Simulation summary

1. PtPdVSi (space group No. 26): LAK N(E) within ~0.2 eV of EF 0.440 states/eV per atom, spin polarization P close to the Fermi level -4.75 %, highest spin magnetic moment among all atomic sites 1.979 μ_B
2. LiCd3 (space group No. 194): rSCAN (remark: doubtful) N(E) within ~0.2 eV of EF 0.273 states/eV per atom
3. SbO2 (antimony(III,V) oxide) (space group No. 225): DFT-PBE N(E) within ~0.2 eV of EF 0.545 states/eV per atom, average Fermi velocity 3.388 10⁵ m/s, energy relative to the C2/c phase 280.8 meV atom⁻¹
4. TaTiWMo (space group No. 59), uniaxially strained by +3% along [100], zero transverse strain: DFT (r2SCAN) N(E) within ~0.2 eV of EF 0.988 states/eV per atom, strain energy per atom 13.12 meV atom⁻¹, uniaxial stress σ (positive in tension) 8.806 GPa
5. Pb2NCl (space group No. 115): DFT (LDA) N(E) within ~0.2 eV of EF 0.480 states/eV per atom, average Fermi velocity 3.457 10⁵ m/s
6. PbZnTe2 (space group No. 166): DFT-PBE N(E) within ~0.2 eV of EF 0.196 states/eV per atom, average Fermi velocity 6.034 10⁵ m/s
7. V2MoRu (space group No. 225), P = 6 GPa: SCAN N(E) within ~0.2 eV of EF 0.391 states/eV per atom
8. WIrO4 (space group No. 65): DFT-PBE N(E) within ~0.2 eV of EF 0.261 states/eV per atom
9. PdPtGeSi (space group Pm), -2% biaxial strain in the (001) plane: DFT-PBEsol N(E) within ~0.2 eV of EF 0.257 states/eV per atom, strain energy per atom 9.746 meV atom⁻¹, mean in-plane normal stress in the tension-positive convention -5.003 GPa
10. TiInO3 (space group No. 161): MS2 N(E) within ~0.2 eV of EF 0.551 states/eV per atom
11. Cu3Au-type Pt3Zn: PBE+rVV10L N(E) within ~0.2 eV of EF 0.890 states/eV per atom, average Fermi velocity 4.331 10⁵ m/s
12. MoAg (space group No. 65), uniaxially strained by +2% along [001], zero transverse strain: DFT (LDA) N(E) within ~0.2 eV of EF 0.684 states/eV per atom, average Fermi velocity 5.538 10⁵ m/s
13. fluorite-type Al2Cu (space group No. 225), P = 5 GPa: PBE+D3 N(E) within ~0.2 eV of EF 0.273 states/eV per atom, average Fermi velocity 11.55 10⁵ m/s
14. SrNi2Ge2 (space group I4/mmm): vdW-DF-cx N(E) within ~0.2 eV of EF 0.648 states/eV per atom
15. cubic lanthanum cobalt oxide, P = 3 GPa: DFT-PBEsol N(E) within ~0.2 eV of EF 0.816 states/eV per atom, spin polarization P close to the Fermi level -78.80 %, highest spin magnetic moment among all atomic sites 1.208 μ_B
16. NaY2ScS4 (space group No. 12), ε_[010] = -3%, uniaxial: DFT (r2SCAN) (remark: doubtful: the average over energy may be far from the value at the Fermi level itself, and can even change the other way) N(E) within ~0.2 eV of EF 0.344 states/eV per atom
17. D022 Mn3Ga (space group No. 139), ε_[100] = +3%, uniaxial: DFT-PBEsol N(E) within ~0.2 eV of EF 0.825 states/eV per atom, average Fermi velocity 2.843 10⁵ m/s, spin polarization P close to the Fermi level -47.14 %, highest spin magnetic moment among all atomic sites 2.484 μ_B, strain energy per atom 1.788 meV atom⁻¹, uniaxial stress σ (positive in tension) 2.060 GPa; vs experiment: unstrained Mn3Ga (I4/mmm): ordered moment 2 μB (powder, for Mn, neutron diffraction)
18. ZrWC2 (space group No. 25), ε_[001] = -1%, uniaxial: WC N(E) within ~0.2 eV of EF 0.751 states/eV per atom, average Fermi velocity 2.955 10⁵ m/s
19. SbAlNP (space group No. 156): DFT-PBEsol (remark: doubtful) N(E) within ~0.2 eV of EF 0.058 states/eV per atom
20. In2ScAlO6 (space group P4/mmm), on the lattice of La2ScAlO6: DFT-PBEsol N(E) within ~0.2 eV of EF 0.380 states/eV per atom
21. ZrPdSi2 (space group Pmn21), +2% uniaxial strain along [001]: DFT-PBEsol N(E) within ~0.2 eV of EF 0.286 states/eV per atom, strain energy per atom 3.715 meV atom⁻¹, uniaxial stress σ (positive in tension) 3.719 GPa
22. In2TiMoO6 (space group No. 123), constrained to the Li2TiMoO6 lattice: DFT (r2SCAN) (remark: doubtful) N(E) within ~0.2 eV of EF 0.457 states/eV per atom
23. Ru2IrNi (space group P2/m), at 10 GPa: DFT (LDA) N(E) within ~0.2 eV of EF 1.137 states/eV per atom, average Fermi velocity 4.120 10⁵ m/s
24. SnGeSi3 (space group No. 160), (0001)-plane biaxial strain: +1%: DFT-PBE N(E) within ~0.2 eV of EF 0.035 states/eV per atom, strain energy per atom 2.249 meV atom⁻¹, mean in-plane normal stress in the tension-positive convention 1.490 GPa